Simulation summary

When TaNb<sub>4</sub>Fe<sub>4</sub>P<sub>4</sub> (I4/m) is calculated with r²SCAN, the volume is 13.6 Å3/atom.
We ran r²SCAN on K2CuMn2(SH)S3 (Cm) and found that its volume is 21.1 Å3/atom.
We ran r²SCAN+U on AcCoO3 (Pm-3m) and found that its volume is 12.1 Å3/atom.
Experimentally, TiNi3 (P63/mmc) has a volume of 11.67 Å³/atom (diffraction). When γ′-TiNi<sub>3</sub> is calculated with r²SCAN, the volume is 11.4 Å3/atom.
We ran r²SCAN on BaNiC (I4/mmm) and found that its volume is 21.2 Å3/atom.
When AgZrNSe (Pmmn) is calculated with r²SCAN, the volume is 18.0 Å3/atom.
When Ba<sub>2</sub>AlAtO<sub>6</sub> (Fm-3m) is calculated with r²SCAN, the volume is 13.9 Å3/atom.
We ran r²SCAN+rVV10 on Mg2CON2 (C2/c) and found that its volume is 11.3 Å3/atom.
When TaCo2As3 (P-6m2) (no spin) is calculated with r²SCAN+rVV10, the volume is 14.7 Å3/atom.
We ran r²SCAN on Zr<sub>18</sub>Ti<sub>5</sub>Mo<sub>3</sub>Co<sub>2</sub> (P-6m2) and found that its volume is 20.5 Å3/atom.
We ran r²SCANh on Na<sub>3</sub>FeAs<sub>2</sub> (Ibam) and found that its volume is 23.1 Å3/atom.
When La<sub>2</sub>RhSe (R-3m) is calculated with r²SCAN, the volume is 27.9 Å3/atom.
When ZrTi<sub>3</sub>Cr<sub>2</sub>Mn<sub>6</sub> (P3m1) is calculated with r²SCAN, the volume is 14.7 Å3/atom.
We ran r²SCAN+rVV10 on Pt<sub>3</sub>InAs<sub>5</sub> (P2<sub>1</sub>2<sub>1</sub>2<sub>1</sub>) and found that its volume is 18.8 Å3/atom.
We ran r²SCAN on ordered Sr<sub>0.4</sub>Ca<sub>0.6</sub>O (P4/nmm) and found that its volume is 15.2 Å3/atom.
When CaY<sub>2</sub>TiO<sub>6</sub> (Cmcm) is calculated with r²SCAN, the volume is 13.2 Å3/atom.